When HfF2I2 in Cmmm (at 1.5 GPa) is calculated with LDA (remark: doubtful), the CBM effective mass is 1.07 m_e. We ran HSE06@PBE on SnGe3O8 in P2 (-1% uniaxial strain along [001]) and found that its calculated lowest direct bandgap is 3.466 eV. When MnCoC2O6 in R-3 (-2.25% biaxial strain in the (0001) plane) is calculated with PET-OMat-S (machine-learned potential), the strain energy is 7.961 meV per atom and the mean in-plane stress (negative in compression) is -5.644 GPa. We ran LDA on Ag6TeSe5 in P3m1 (-0.75% uniaxial strain along [0001]) and found that its D(E) averaged from about 0.4 eV below to about 0.4 eV above EF is 0.340 states/eV per atom. We ran HSE06@PBE on 2H-WSe2 in P63/mmc (-3% uniaxial strain along [0001]) and found that its calculated bandgap energy is 1.10 eV. In experiments on unstrained WSe2 (2H, P63/mmc), the band gap is 1.2 eV. When GaAlNP in P3m1 (-3% biaxial strain in the (0001) plane, other dimensions held) is calculated with LDA, the lowest ω_opt(Γ) (< 0 if imaginary) is 58.83 1/cm. When CdCu4O5 in I-4m2 is calculated with r²SCAN, the theoretical density is 6.146 g/cm^3, the average nearest-neighbor distance ⟨dNN⟩ is 1.967 Å, the lattice parameter a is 3.331 Å, the unit cell dimension c is 21.74 Å and the mean bond length between the Cu site and its 4 nearest neighbours is 1.944 Å. We ran HSE06@PBE on CdSbGaS4 in I-4 and found that its calculated lowest direct bandgap is 1.880 eV. When MgZrO3 in P4mm is calculated with MACE-MPA-0+D3(BJ) (machine-learned potential) (remark: doubtful: the cell is unstable against strain in DFT), the elastic constant C11 is 168.5 GPa, the elastic constant C12 is 48.19 GPa, the elastic constant C13 is 61.88 GPa, the elastic constant C33 is 91.86 GPa and the elastic constant C44 is -60.18 GPa. We ran PBEsol on hexagonal Co2Ge in P63/mmc (at 8 GPa) and found that its D(E) averaged from about 0.2 eV below to about 0.2 eV above EF is 1.051 states/eV per atom. We ran PET-MAD-S 1.6 (machine-learned potential) on KMg2Ga in F-43m and found that its bulk modulus B is 24 GPa. When a freestanding sheet of SnSiS2Se2 (-1.2% biaxial strain in its plane) is calculated with PBEsol (remark: doubtful), the E_vac − E_CBM is 5.46 eV. When In2AlP3 in I-4m2 is calculated with GFN1-xTB (tight binding), the atomic volume is 24.6 Å³ per atom. When yavapaiite-type BaSnP2O8 is calculated with PBEsol, the atomic volume is 14.1 Å³ per atom. When it is measured, the volume is 14.13 Å³/atom (293 K, diffraction). When Ag8Cu7Al in P3m1 (-0.75% uniaxial strain along [11-20]) is calculated with PET-OMat-S (machine-learned potential), the atomic volume is 15.1 Å³ per atom. We ran PBE on alpha-quartz SiO2 in P3221 (-3% biaxial strain in the (0001) plane, other dimensions held) and found that its lowest ω_opt(Γ) (< 0 if imaginary) is 129.9 1/cm. We ran bond-order (force field) on Cd2ZnTe3 in Imm2 and found that its lowest ω_opt(Γ) (< 0 if imaginary) is 61.23 1/cm. When LaCeCu2Sn2 in P-3m1 is calculated with PBE, the formation energy from the elements is -0.54 eV per atom. When a freestanding sheet of BP is calculated with PBEsol, the IP is 5.16 eV. We ran PBEsol on Zn2As2O7 in C2/m (-2% biaxial strain in the (010) plane) and found that its CBM effective mass is 0.28 m_e. We ran LDA on MnFePdNi in Pmm2 and found that its calculated bandgap energy is 0.00 eV. When Ga2Al2GeO8 in C2/m (-1.2% uniaxial strain along [001]) is calculated with PBE, the lattice parameter a is 12.22 Å, the b lattice parameter is 3.012 Å, the unit cell dimension c is 9.268 Å, the theoretical density is 4.638 g/cm^3, the average nearest-neighbor distance ⟨dNN⟩ is 1.823 Å and the minimum distance from O to its nearest neighbors is 1.766 Å. We ran EAM (force field) on TiTaW2Co12 in Amm2 (-1.5% biaxial strain in the (001) plane) and found that its strain energy is 5.460 meV per atom and its mean in-plane stress (negative in compression) is -4.699 GPa. We ran PBE on CdZn4Te5 in I-4m2 (+1.5% biaxial strain in the (001) plane) and found that its lattice parameter a is 4.497 Å, its unit cell dimension c is 30.86 Å, its theoretical density is 5.385 g/cm^3, its average nearest-neighbor distance ⟨dNN⟩ is 2.712 Å, its minimum distance from Te to its nearest neighbors is 2.694 Å and its largest Te–ligand distance in the first coordination shell is 2.845 Å. When Ca2Hg3Si in R-3m is calculated with PBE+D3(BJ), the lowest ω_opt(Γ) (< 0 if imaginary) is -28.94 1/cm. We ran LDA on Li2CuO2 in Immm (remark: doubtful) and found that its D(E) averaged from about 0.4 eV below to about 0.4 eV above EF is 0.240 states/eV per atom. When Ga5AlP6 in P3m1 is calculated with HSE06@PBE, the calculated lowest direct bandgap is 2.565 eV. When Sr3ZrSn2O9 in Cmmm is calculated with r2SCAN+rVV10, the CBM effective mass is 0.33 m_e. When CsMgF3 in Pm-3m is calculated with r²SCAN, the atomic volume is 14.7 Å³ per atom. When TaZr2C3 in I4/mmm (on the lattice of TaZr2N3) is calculated with WC, the D(E) averaged from about 0.2 eV below to about 0.2 eV above EF is 0.232 states/eV per atom. We ran PET-OMat-S (machine-learned potential) on NiAuCuAl in F-43m and found that its elastic constant C11 is 137.1 GPa, its elastic constant C12 is 155.6 GPa and its elastic constant C44 is 72.18 GPa. When LuTaO4 in Imm2 is calculated with r²SCAN, the energy relative to the ordered Cmmm structure is 25.64 meV per atom.